At the DFT (PBEsol) level, a substitutional Ir impurity at the Co site in AuCo4Zr [F-43m, cubic] (1 in every 16 substituted) shows a substitution energy of -0.11 eV.

According to DFT (PBEsol), a (110)-oriented AlIn2As3 surface [Cmc21, orthorhombic] (12.4 Å thick layer) has an ionization energy of 5.15 eV.

According to MACE-MPA-0 (machine-learned potential), a substitutional P impurity at the Se site in PtTaSe2Te2 [P-3m1, trigonal] (1 in every 8 substituted) (remark: doubtful: it includes the strain energy of another functional's geometry) has a substitution energy of 0.52 eV.

According to PET-MAD-S 1.6 (machine-learned potential), ordered BaAg2Sn0.5Ge1.5 [Amm2, orthorhombic] has a transverse speed of sound in a polycrystal of 2.004 km/s and an elastic Debye temperature of 231.0 K.

Experimentally, CuGaO2 (Pna21) has a band gap of 1.47 eV (powder, diffuse reflectance absorption edge). According to hybrid DFT (HSE06), wurtzite-derived β-copper gallium oxide has a calculated widest gap near the Fermi level of 0.964 eV and a calculated gap between filled and empty levels of 0.964 eV.

According to hybrid DFT (HSE06), a neutral Cu-on-S antisite in CuHgSI [Pna21] (32-atom cell) has a calculated widest gap near the Fermi level of 0.733 eV, a calculated gap between filled and empty levels of 0.408 eV, a net spin moment of the cell of 1 μB and a largest spin moment on one atom of 0.122 μB.

At the DFT (LDA) level, a (100)-oriented Nb4Ta2CN5 surface [C2/m, monoclinic] (16.9 Å thick layer) (remark: doubtful: it includes the strain energy of another functional's geometry) shows a surface energy of 2.98 J/m2.

At the hybrid DFT (HSE06) level, a substitutional Ti impurity at the Nb site in VNbSb4 [Cm, monoclinic] (1 in every 6 substituted) shows a substitution energy of -0.08 eV.

At the DFT (r2SCAN) level, a (110)-oriented GaAgScLa surface [F-43m, cubic] (5.1 Å thick layer) shows a mean distance to the nearest neighbour of 2.874 Å, a distance between the film's outermost nuclei of 3.587 Å and a shortest distance between two atoms of 2.765 Å.

At the DFT (PBEsol) level, Cu2Ag [I4/mmm, tetragonal] shows a density of states within about 0.4 eV of the Fermi level of 0.295 states/eV per atom.

According to hybrid DFT (HSE06), a (110) film of Au3In3Sn2 (about 10 Å thick ({110} on the underlying tetragonal axes)) has a density of states within about 0.2 eV of the Fermi level of 0.313 states/eV per atom.

According to DFT (r2SCAN), a (110)-oriented AlAg3Au4 surface [P4/mmm, tetragonal] (10.5 Å thick layer) has a surface energy of 0.98 J/m2.

At the rMS-RPBEl level, a (110)-oriented Ag2Au3 surface [I4/mmm, tetragonal] (8.1 Å thick layer) (remark: doubtful: it includes the strain energy of another functional's geometry) shows a surface energy of 0.93 J/m2.

According to DFT (r2SCAN), Pd2WHfSi2 [Pmn21, orthorhombic] (remark: doubtful: the cell and its end members may not have kept one structure) has an energy of mixing from WPdSi and HfPdSi in the Pnma structure of -9.429 meV/atom.

At the hybrid DFT (HSE06) level, a (11-20)-oriented GaZnAsS surface [R3m, rhombohedral] (5.9 Å thick layer) shows a calculated band gap of 1.90 eV.

At the hybrid DFT (HSE06) level, a (110)-oriented PdCs2S2 surface [Cmc21, orthorhombic] (10.6 Å thick layer) shows a calculated smallest direct gap of 1.276 eV.